DFT results

When CsCl-type CsI is calculated with PET-OMAD, harmonic, on a structure that the potential relaxed and DFT didn't (remark: without LO-TO splitting), the highest optical phonon frequency at Γ is 54 cm^-1. Experiment gives it a highest zone-centre phonon of 63.7 cm⁻¹ (give or take 1.7).